{"formula": "W2TiVO8", "sg": "Immm", "case": "+2.4% biaxial strain in the (001) plane, other dimensions held", "xc": "PET-OMat-S (machine-learned potential)", "remark": "not the ground state; doubtful: it relaxed to a cell whose proportions differ from the given one's by over 8%", "strain-induced change in total energy [meV per atom]": 21.16, "mean in-plane stress σ_∥ (positive = tensile) [GPa]": 11.43}
{"formula": "Ru5Ir", "sg": "R32, rhombohedral", "case": "[11-20] axis strained uniaxially by -1%", "xc": "MACE-MPA-0 (machine-learned potential)", "strain-induced change in total energy [meV per atom]": 2.750, "longitudinal stress in uniaxial tension (+) or compression (−) [GPa]": -6.346}
{"formula": "BiAlO3", "sg": "P63/mmc", "case": "on the lattice of LuAlO3", "xc": "GGA-PBE", "m_e* [m_e]": 0.27}
{"formula": "CdZnPbO4", "sg": "Pmma, orthorhombic", "xc": "r²SCAN", "cell volume per atom [Å^3/atom]": 14}
{"formula": "Al2SiO5", "sg": "Cmcm, orthorhombic", "xc": "PBE+D3(BJ)", "remark": "doubtful: it includes the strain energy of another functional's geometry", "formation energy [eV/atom]": -2.9, "experiment": "Al2SiO5 (sillimanite, Pnma): formation enthalpy -623.7 kcal/mol (298 K)"}
{"formula": "ordered Hf0.5Ti0.5VO4", "sg": "Cmm2, orthorhombic", "case": "[100] axis strained uniaxially by +1.2%", "xc": "GGA-PBE", "cell volume per atom [Å^3/atom]": 11}
{"formula": "wurtzite ZnS", "sg": "P63mc, hexagonal", "case": "under biaxial strain of -0.75% in the (10-10) plane", "xc": "GGA-PBEsol", "low-frequency dielectric constant": 9, "experiment": "unstrained ZnS (F-43m): static permittivity 8.9 (300 K, oscillator fit to infrared reflectivity)"}
{"formula": "SrGa2In2", "sg": "Imm2, orthorhombic", "case": "under biaxial strain of -1.6% in the (010) plane", "xc": "GGA-PBE", "density of states within about 0.2 eV of the Fermi energy [states/eV per atom]": 0.315, "strain-induced change in total energy [meV per atom]": 2.918, "mean in-plane stress σ_∥ (positive = tensile) [GPa]": -1.131}
{"formula": "ordered MgS0.5Se0.5", "sg": "R3m, rhombohedral", "xc": "HSE06@PBE", "computed VBM–CBM gap [eV]": 3.5}
{"formula": "Ga2PBr", "sg": "R3m, rhombohedral", "xc": "PBE+D3(BJ)", "lattice parameter a [Å]": 3.889, "c-axis length [Å]": 23.83, "calculated density [g cm⁻³]": 3.995, "average distance from each atom to its closest neighbor [Å]": 2.501}
{"formula": "CdSc2S4", "sg": "I-4, tetragonal", "xc": "r²SCAN", "harmonic mean of the directional hole effective masses [m_e]": 2.427}
{"formula": "ordered In0.5Ga0.5N", "sg": "Cm, monoclinic", "xc": "PET-OMat-S (machine-learned potential)", "lowest ω_opt(Γ) (< 0 if imaginary) [cm⁻¹]": 89.74}
{"formula": "PtMoS4", "sg": "Imma, orthorhombic", "xc": "SCAN", "density of states within about 0.4 eV of the Fermi energy [states/eV per atom]": 0.526}
{"formula": "Hf5C2N3", "sg": "R-3m, rhombohedral", "case": "under biaxial strain of -4.5% in the (0001) plane, other dimensions fixed", "xc": "GGA-PBE", "average distance from each atom to its closest neighbor [Å]": 2.212, "shortest center-to-vertex distance in the N coordination polyhedron [Å]": 2.202, "longest N–neighbour distance in the first coordination sphere [Å]": 2.249}
{"formula": "SrMnSbF", "sg": "P4/nmm, tetragonal", "xc": "PET-OMat-S (machine-learned potential)", "remark": "doubtful: it relaxed to a cell whose proportions differ from the given one's by over 8%", "cell volume per atom [Å^3/atom]": 24}
{"formula": "In7Sn", "sg": "P-6m2, hexagonal", "xc": "GGA-PBE", "cell volume per atom [Å^3/atom]": 28}
{"formula": "Ga2AlN3", "sg": "P63mc", "case": "-3% biaxial strain in the (10-10) plane", "xc": "GGA-PBEsol", "m_e* [m_e]": 0.23}
{"formula": "ordered W0.5Mo0.5SSe", "sg": "Cm, monoclinic", "case": "[001] axis strained uniaxially by +3.6%", "xc": "PBE+D3(BJ)", "computed min. direct gap [eV]": 1.349, "experiment": "W0.5Mo0.5SSe (alloy, P63/mmc): optical gap 1.74 eV (nanostructure, UV-Vis absorbance)"}
{"formula": "Ge2SSe", "case": "sheet, +0.5% biaxial strain in its plane", "xc": "PET-OMat-S (machine-learned potential)", "remark": "doubtful: it relaxed to a cell whose proportions differ from the given one's by over 8%", "strain-induced change in total energy [meV per atom]": 0.299, "mean in-plane 2D stress (positive = tensile) [N/m]": 0.225}
{"formula": "FeTe", "case": "atomically thin sheet", "xc": "GGA-PBE", "remark": "without LO-TO splitting", "maximum zone-center phonon frequency (no LO-TO splitting) [cm⁻¹]": 275}
{"formula": "ordered MoS0.5SeTe0.5", "sg": "P3m1, trigonal", "case": "under biaxial strain of -0.8% in the (0001) plane", "xc": "DFT-LDA", "strain-induced change in total energy [meV per atom]": 2.105, "mean in-plane stress σ_∥ (positive = tensile) [GPa]": -1.915}
{"formula": "SrHfO3", "sg": "Imma, orthorhombic", "case": "under biaxial strain of +3% in the (001) plane, other dimensions fixed", "xc": "WC", "remark": "doubtful", "harmonic mean of the directional hole effective masses [m_e]": 2.117}
{"formula": "ordered Sn0.5Ge0.5Se", "case": "atomically thin sheet, isotropic in-plane strain of +2%", "xc": "PET-OMAD-S (machine-learned potential)", "remark": "without LO-TO splitting", "maximum zone-center phonon frequency (no LO-TO splitting) [cm⁻¹]": 220}
{"formula": "Sn4SSeTe2", "sg": "Pm", "case": "-0.8% biaxial strain in the (001) plane", "xc": "r²SCAN", "remark": "doubtful", "longest Te–neighbour distance in the first coordination sphere [Å]": 3.572}
{"formula": "B1 CsI", "xc": "SCAN", "isotropic Young's modulus in the Voigt–Reuss–Hill (VRH) scheme [GPa]": 12.21, "single-crystal elastic constant C11 [GPa]": 25.18, "experiment": "CsI (cubic, Pm-3m): Young's modulus 18 GPa (293 K, polycrystal average from single-crystal data)"}
{"formula": "Fe2Se3O9", "sg": "P63/m, hexagonal", "xc": "GGA-PBEsol", "remark": "not the ground state", "total magnetic moment per atom [μ_B/atom]": 0.7}
{"formula": "cubic PdSe2", "case": "under biaxial strain of +1.5% in the (110) plane, other dimensions fixed", "xc": "PET-OMAD-S (machine-learned potential)", "strain-induced change in total energy [meV per atom]": 5.076, "mean in-plane stress σ_∥ (positive = tensile) [GPa]": 2.696}
{"formula": "GeSSe", "sg": "P21/m, monoclinic", "xc": "PBE+D3(BJ)", "cell volume per atom [Å^3/atom]": 21}
{"formula": "NbSe2", "case": "atomically thin sheet, +3% uniaxial strain along the shortest lattice vector", "xc": "rev-vdW-DF2", "computed VBM–CBM gap [eV]": 0.0}
{"formula": "Sc5AlN6", "sg": "P3m1, trigonal", "case": "fixed Ga5AlN6 cell", "xc": "GGA-PBEsol", "bulk modulus K [GPa]": 239}
{"formula": "Cu2SnS3", "sg": "Cc, monoclinic", "case": "under biaxial strain of -1.6% in the (100) plane", "xc": "GGA-PBEsol", "strain-induced change in total energy [meV per atom]": 4.757, "mean in-plane stress σ_∥ (positive = tensile) [GPa]": -2.335}
{"formula": "Mg4CePtAg2", "sg": "R-3m, rhombohedral", "case": "[11-20] axis strained uniaxially by -1%", "xc": "PET-OMat-S (machine-learned potential)", "strain-induced change in total energy [meV per atom]": 0.346, "longitudinal stress in uniaxial tension (+) or compression (−) [GPa]": -0.487}